| Formula | Symmetry | Functional | Remark | Result | experiment |
|---|---|---|---|---|---|
| CaNb2O4 | Pbcm | hybrid DFT (HSE06) | - | theoretical Eg (direct) 2.36 eV; theoretical band gap including spin-orbit coupling 2.14 eV | - |
| Hf2FeNiAs2 | I-42d, No. 122 | hybrid DFT (HSE06) | - | theoretical Eg (direct) 1.87 eV | - |
| Sn4O7 | P42/m, No. 84 | r2SCANh | - | theoretical Eg (direct) 1.81 eV; ρ 6.70 g/cc | - |
| RbTlCdSe3 | Cmcm, No. 63 | hybrid DFT (HSE06) | - | theoretical Eg (direct) 0.85 eV | - |
| La2Si2O7 | Pnma | hybrid DFT (HSE06) | - | theoretical Eg (direct) 6.79 eV; theoretical band gap including spin-orbit coupling 6.79 eV | - |
| BaPb2F6 | P-3m1, No. 164 | hybrid DFT (HSE06) | - | theoretical Eg (direct) 6.14 eV; theoretical band gap including spin-orbit coupling 5.64 eV | - |
| GeI2Br2 | F-43m, No. 216 | hybrid DFT (HSE06) | - | theoretical Eg (direct) 1.88 eV; theoretical band gap including spin-orbit coupling 1.72 eV | - |
| CuBe2AlTe4 | I-4, No. 82 | DFT (r2SCAN) | - | theoretical Eg (direct) 1.95 eV | - |
| Cu2HgTiTe4 | P-42m, No. 111 | hybrid DFT (HSE06) | - | theoretical Eg (direct) 1.54 eV | - |
| Ca3SnTe4 | Pm-3m, No. 221 | r2SCAN+rVV10 | - | theoretical Eg (direct) 0.54 eV | - |
| Cu2TiTe3 | Imm2, No. 44 | hybrid DFT (HSE06) | - | theoretical Eg (direct) 1.25 eV | - |
| CsK2P | Fm-3m, No. 225 | hybrid DFT (HSE06) | - | theoretical Eg (direct) 2.10 eV | - |
| BeGa2O4 | Pnma, No. 62 | hybrid DFT (HSE06) | - | theoretical Eg (direct) 4.75 eV; theoretical band gap including spin-orbit coupling 4.75 eV | - |
| monazite-type NdAsO4 | - | hybrid DFT (HSE06) | 4f levels left out | theoretical Eg (direct) 6.34 eV; theoretical band gap including spin-orbit coupling 6.27 eV | - |
| MgSn(PO4)2 | C2/m, No. 12 | DFT (r2SCAN) | - | theoretical Eg (direct) 3.85 eV | - |
| Rb2Sn4TeCl8 | P-1, No. 2 | HSEsol | - | theoretical Eg (direct) 2.77 eV; ρ 3.39 g/cc | - |
| Bi2SnS4 | R-3m, No. 166 | hybrid DFT (HSE06) | - | theoretical Eg (direct) 1.12 eV | - |
| ZnInGaGeAs4 | I-4, No. 82 | hybrid DFT (HSE06) | - | theoretical Eg (direct) 0.86 eV; ρ 5.35 g/cc; formation energy ΔEcp relative to the most competing phases 13 meV atom⁻¹ | - |
| PbNd2S4 | I-42d, No. 122 | hybrid DFT (HSE06) | 4f levels left out | theoretical Eg (direct) 2.97 eV | - |
| Hg2WO4 | P21/c, No. 14 | hybrid DFT (HSE06) | - | theoretical Eg (direct) 3.74 eV; theoretical band gap including spin-orbit coupling 3.58 eV; ρ 7.77 g/cc; formation energy ΔEcp relative to the most competing phases 8 meV atom⁻¹ | - |
| Tm2CdO2Cl4 | P-4m2, No. 115 | hybrid DFT (HSE06) | 4f levels left out | theoretical Eg (direct) 4.51 eV | - |
| ZrSn2O6 | Pmn21, No. 31 | hybrid DFT (HSE06) | - | theoretical Eg (direct) 3.41 eV; theoretical band gap including spin-orbit coupling 3.41 eV | - |
| CdGa2GeN4 | I-42m | hybrid DFT (HSE06) | - | theoretical Eg (direct) 2.49 eV; theoretical band gap including spin-orbit coupling 2.48 eV | - |
| GaSn2Br5 | I4/mcm, No. 140 | hybrid DFT (HSE06) | - | theoretical Eg (direct) 3.04 eV | - |
| AgHg2InS4 | I-42m, No. 121 | r2SCAN+rVV10 | - | theoretical Eg (direct) 0.22 eV | - |
| LiVO3 | R3c, No. 161 | DFT-PBEsol | - | theoretical Eg (direct) 2.63 eV | LiVO3 (C2/c): band gap = 3.1 eV (powder, 295 K, diffuse reflectance) |
| cubic SrHfO3 | Pm-3m | r2SCANh | - | theoretical Eg (direct) 5.47 eV; theoretical band gap including spin-orbit coupling 5.14 eV; ρ 7.50 g/cc; formation energy ΔEcp relative to the most competing phases 39 meV atom⁻¹ | band gap = 6.1 eV (cubic perovskite); SrHfO3 (Pnma): band gap = 6.1 eV (film, spectroscopic ellipsometry); SrHfO3 (orthorhombic perovskite, Pnma): density = 7.6 g/cm³ |
| LuTe2 | C2/m | hybrid DFT (HSE06) | - | theoretical Eg (direct) 1.38 eV | - |
| MgCd2Sb2 | P42/nmc, No. 137 | hybrid DFT (HSE06) | - | theoretical Eg (direct) 0.76 eV | - |
| KNaHF | R3m, No. 160 | hybrid DFT (HSE06) | - | theoretical Eg (direct) 5.90 eV | - |
| Ca4CrTiV2O12 | P-1, No. 2 | r2SCAN+U | - | theoretical Eg (direct) 0.62 eV | - |
| CuAuWTe4 | I222, No. 23 | hybrid DFT (HSE06) | - | theoretical Eg (direct) 1.18 eV | - |